Calculated properties

N2Rb (I4/mmm), (100)-plane biaxial strain: +1.5% by r²SCAN -> N(E) within ~0.2 eV of EF 0.675 states/eV per atom, average vF 3.228 10⁵ m/s, E_strain 1.016 meV/atom, average in-plane stress (tensile positive) 0.581 GPa
Pb2SSe (R-3m), external pressure of 4.5 GPa by PET-OMat-S (machine-learned potential) -> volume per atom 26.4 A^3/atom
Ba2O6PbZr (Fm-3m), constrained to the Ba2ZrTiO6 lattice by optB88-vdW -> computed smallest direct gap 3.020 eV
HgMg2SeTe2 (I-4m2), +3.6% biaxial strain in (001), no Poisson relaxation by PBE -> lowest ω_opt(Γ) (< 0 if imaginary) 25.99 1/cm
CdMgO8Sc4 (F-43m) by MACE-MPA-0 (machine-learned potential) (remark: without LO-TO splitting) -> highest optical phonon frequency at Γ 606 1/cm
zinc-blende beryllium sulfide (F-43m), ε = -3% along [001], all other strain components zero by r²SCAN -> lowest ω_opt(Γ) (< 0 if imaginary) 588.2 1/cm, mean clamped-ion dielectric constant 4.994, directionally averaged long-wavelength refractive index 2.235, signed birefringence (nε − nω) -0.019
AgAl2CuS4 (I-4) by MACE-MPA-0 (machine-learned potential) -> G_VRH 22.58 GPa, modulus of elasticity (Hill average) 60.86 GPa, elastic modulus C11 85.82 GPa, elastic modulus C12 56.87 GPa, elastic modulus C13 57.98 GPa, elastic modulus C33 82.76 GPa
MoS2Se2W (P-6m2), (0001)-plane biaxial strain: -1% by PBE+D3(BJ) (remark: doubtful) -> mean clamped-ion dielectric constant 13.28
Cu2FeSiTe4 (Fmm2) by mBJ -> magnetization M 0.00 Bohr magnetons per atom
lithium bismuthate (R3c) by PBEsol -> me* 0.49 m₀
Sn2GeSiO8 (I-4) by PBEsol -> enthalpy of formation -1.83 eV per atom
Ga5N6Sc (Cm) by PET-OMAD-S (machine-learned potential) -> volume per atom 11.8 A^3/atom
O4TiW (Cmmm), (100)-plane biaxial strain: -1% by PBE -> N(E) within ~0.2 eV of EF 0.603 states/eV per atom, E_strain 3.830 meV/atom, average in-plane stress (tensile positive) -5.707 GPa
AlGa3O6 (R3), (0001)-plane biaxial strain: -3% by PBE -> computed band gap Eg 3.39 eV [lab value: Al0.5Ga1.5O3 (alloy, monoclinic beta, C2/m): band gap 5.15 eV (film, XPS energy loss onset)]
GeSiTaV (Pmmm) by PET-OMAD-S (machine-learned potential) -> enthalpy of formation -0.22 eV per atom
Mo2S3Se, isolated sheet by HSE06 -> computed band gap Eg 2.15 eV